First-principles data

Ta2VO6 in P42/mnm, No. 136
functional: HSE06
mean atomic volume: 11.6 Å^3/atom
expt.: volume = 11.05 Å³/atom (diffraction)

cesium hexafluorozirconate (Cs2ZrF6) in P-3m1, No. 164
functional: r²SCAN
mean atomic volume: 19.7 Å^3/atom
expt.: volume = 19.81 Å³/atom (diffraction)

SrHgSe2 in Pnma
functional: r2SCAN+rVV10
mean atomic volume: 28.5 Å^3/atom

PbBeGeO4 in Cm
functional: r²SCAN
mean atomic volume: 13.5 Å^3/atom

K2PdBr5 in P4/m, No. 83
functional: r²SCAN
mean atomic volume: 33.1 Å^3/atom

cubic hafnium(IV) nitride
functional: r2SCAN+rVV10
mean atomic volume: 10.7 Å^3/atom
expt.: volume = 10.75 Å³/atom (diffraction)

Si5N2Te2Cl10 in P1, No. 1
functional: r2SCAN+D4
mean atomic volume: 29.6 Å^3/atom

Fe2Co3RhSi2 in P-4m2, No. 115
functional: r2SCAN+rVV10
mean atomic volume: 11.5 Å^3/atom